First-principles data

Crystal; Space group; Case; experiment; Method; Remark; Result
GdBiO3; Cm; N substitutional on O (site 4 of 4), 16.7% N substitution; -; optB86b-vdW+U; -; "total magnetic moment per cell 15 μ_B; highest spin moment of any atom 6.845 μ_B"
MgCd7Te8; Fmm2; As substitutional on Te (site 1 of 4), on 1 of 24 sublattice sites; -; HSE06; -; substitutional energy 1.96 eV
LaFeO3; R-3c; (11-20) facet, slab thickness = 5.4 Å; -; r2SCAN; -; "D(E) averaged from about 0.2 eV below to about 0.2 eV above EF 0.344 states/eV per atom; highest spin moment of any atom 3.523 μ_B"
TaAl; I41/amd; -; -; PET-OMAD-S (machine-learned potential); -; volume per atom 16.4 Å^3/atom
Cu2HgSnSeTe3; Cm; S substitutional on Se, on 1 of 4 sublattice sites; -; GAM; doubtful: it includes the strain energy of another functional's geometry; substitutional energy 0.06 eV
Sc3Cu4Si2; P-62m; neutral antisite Cu on the Si sublattice, 27-atom host supercell, chemical potentials taken from the elemental phases; -; HSE06; doubtful: it includes the strain energy of another functional's geometry; E_form 2.00 eV
Ga4Al2PBi4Sb; P1; -; -; PBEsol; -; "D(E) averaged from about 0.4 eV below to about 0.4 eV above EF 0.084 states/eV per atom; E_mix (ref. Ga4Al2PSb5 and Ga4Al2PBi5, both R3) -1.225 meV atom⁻¹"
MgMnRhPt; -; (110) film, about 9 Å thick, with Zn for the outermost Mg; -; HSE06; -; WF 4.56 eV
YPt3Ni2; P6/mmm; -; -; r2SCAN; -; "cell length a 5.273 angstrom; cell parameter along the c axis 4.035 angstrom"
Zn2BiVO6; P-1; -; band gap 2.4 eV (powder, diffuse reflectance); HSE06; -; "calculated largest Eg near the Fermi energy 4.269 eV; calculated gap between the highest occupied and lowest unoccupied levels 4.269 eV"
LiAlSe2; I-42d; Ge substitutional on Al, 25% Ge substitution; -; r2SCAN; -; "cell length a 5.873 angstrom; cell parameter along the c axis 10.95 angstrom; ⟨dNN⟩ (dopant site, 4-fold coordination) 2.541 angstrom; relative change in mean atomic volume 2.023 %"
SnGeBi4Te8; -; sheet; -; r2SCAN; -; electron affinity χ 4.23 eV
orthorhombic MgGeN2; Pna21; -; MgGeN2 (Pna21): band gap 4.28 eV (film, optical transmittance); DD-r2SCANH; -; "calculated largest Eg near the Fermi energy 4.960 eV; calculated gap between the highest occupied and lowest unoccupied levels 4.960 eV"
Ca2SnSe4; Pbam; (010) facet, slab thickness = 5.8 Å; -; PBEsol; -; surface energy per unit area 0.64 J/m2
Sc3RuPt2; P4/mmm; (110) facet, slab thickness = 9.3 Å; -; PBEsol; -; WF 3.95 eV
SrCa2Zn3; P4/mmm; (110) facet, slab thickness = 5.2 Å; -; HSE06; -; D(E) averaged from about 0.2 eV below to about 0.2 eV above EF 0.594 states/eV per atom